First-principles data

rhombohedral Ca3 Li1 O6 Os1 in R-3c, (10-11) surface by r2SCAN meta-GGA (remark: may be polar) => surface energy per unit area 1.36 J/m²
La2IrGe3 in P6/mmm by r2SCAN meta-GGA => G 54 GPa, Young's modulus of elasticity 135 GPa
orthorhombic Mg1 O3 V1 in Cmcm by spin-polarised G0W0 from HSE06 => onset of empty d states above EC in HSE06-based G0W0 0.00 eV
hexagonal Al4SiC4 by HSE06 hybrid DFT => calculated Eg (direct) 2.66 eV; vs experiment: smallest direct gap = 3.2 eV (hexagonal wurtzite-type Al4SiC4, phase modulated spectroscopic ellipsometry)
As2TeS2 in C2/m by HSE06 hybrid DFT => calculated band gap 1.44 eV
SrB4S7 in Pmn21 by G0W0 with the Bethe-Salpeter equation (from r2SCAN) => calculated optical bandgap at the G0W0/BSE level 4.14 eV, lowest direct excitonic transition energy from G₀W₀ and the Bethe–Salpeter equation 4.14 eV, calculated binding energy of the exciton associated with the optical gap 0.23 eV
D019 Fe3Ga by r2SCAN meta-GGA => volume 12.2 Å^3/atom; vs experiment: Fe3Ga (Pm-3m): volume = 12.45 Å³/atom (diffraction)
Ga-1212 (Sr2YCu2GaO7), double counting: fixed, bands: pbesol, kelvin: 600 by PBEsol+DMFT at 600 K with a fixed double counting => magnetic-ion character at the poorer band edge in DMFT, set to 0 if gapless or if a wide band determines the gap 0.00 %
rhombohedral Au1 Mg4 Rh3 in R-3m, (0001) surface by r2SCAN meta-GGA => surface energy per unit area 1.60 J/m²
tetragonal Ba3 Lu2 O6 in I4/mmm by r2SCAN meta-GGA => net spin moment 0.00 Bohr magnetons per atom
tetragonal Al1 La2 Ni4 Si3 in P-4m2 by r2SCAN meta-GGA => net spin moment 0.00 Bohr magnetons per atom
tetragonal Cu2 La4 O1 in I4/mmm by r2SCAN meta-GGA => G 23 GPa, Young's modulus of elasticity 60 GPa
Rb6MgBr8 in Fm-3m, (100) surface by r2SCAN meta-GGA => surface energy per unit area 0.11 J/m²
orthorhombic Bi1 F3 in Pnma by AFQMC on the volume (against r2SCAN) => AFQMC volume correction -1.2 %
tetragonal Be1 Te2 Zn1 in P-4m2 by r2SCAN+rVV10 => ρ_calc 5.43 g cm⁻³, energy relative to competing phases 18 meV/atom, atomization energy per atom 3.12 eV/atom
hexagonal Fe1 Ga1 Mn1 in P6_3/mmc, (10-12) surface by r2SCAN meta-GGA => vacuum work function 4.29 eV
hexagonal Cu(CO3)(OH) in P6_3/m by r2SCAN+rVV10 => bulk modulus B0 20 GPa
YInO3 in P63cm by derived from DFT (r2SCAN) => Eg (r2SCAN starting point of G0W0) 2.64 eV
orthorhombic O6 V1 Y3 in Cmc2_1 by r2SCAN+U => G 64 GPa, Young's modulus of elasticity 167 GPa
wolframite-type ScNbO4 in P2/c, (010) surface by r2SCAN meta-GGA => surface energy per unit area 0.96 J/m²
cubic In2 Pd1 in Fm-3m by r2SCAN meta-GGA => G 28 GPa, Young's modulus of elasticity 75 GPa
rhombohedral C3 O1 Ti4 in R-3m by r2SCAN meta-GGA => ΔEf -1.47 eV/atom
tetragonal Mn4 Os1 V5 in P4/mmm, (110) surface by r2SCAN meta-GGA => vacuum work function 4.57 eV
monoclinic O4 P1 Sb1 in P2_1/m by HSE06+D3 => calculated Eg (direct) 5.86 eV, ρ_calc 4.49 g cm⁻³, energy relative to competing phases -77 meV/atom; vs experiment: density = 4.45 g/cm³ (X-ray density)
rhombohedral Cd1 Cl2 in R-3m by HSE06 hybrid DFT => calculated Eg (direct) 5.04 eV, calculated electronic band gap Eg with SOC included 4.83 eV; vs experiment: band gap = 6.4 eV (single crystal, near-normal-incidence reflectance)
rhombohedral I1 N1 Sr2 in R-3m, (10-17) surface by r2SCAN meta-GGA => surface energy per unit area 0.38 J/m²
tetragonal Mg5 S4 Te1 in I4/mmm by the RPA on formation and cohesion (on r2SCAN's orbitals) => cohesive energy E_coh from ACFDT-RPA 3.53 eV/atom, formation energy in the random phase approximation -1.53 eV/atom
monoclinic Mn1 O8 P2 W1 in P2_1/m by r2SCAN+U => volume 12.2 Å^3/atom
V6W3Mo in P21/m by DFT (PBEsol) => net spin moment 0.00 Bohr magnetons per atom
zircon-type ErCrO4 by r2SCAN meta-GGA (remark: 4f moments left out) => net spin moment 0.17 Bohr magnetons per atom
ZrVCl6 in P-31m, wavelength: 589 by HSE06 with independent particles, at 589 nm => sub-direct-gap refractive index at 589 nm calculated with the HSE06 hybrid functional 2.00, Δn at 589 nm (HSE06 bands, for hν < direct Eg) 0.443
hexagonal Re1 Tc3 in P6_3/mmc by r2SCAN meta-GGA => ΔEf 0.00 eV/atom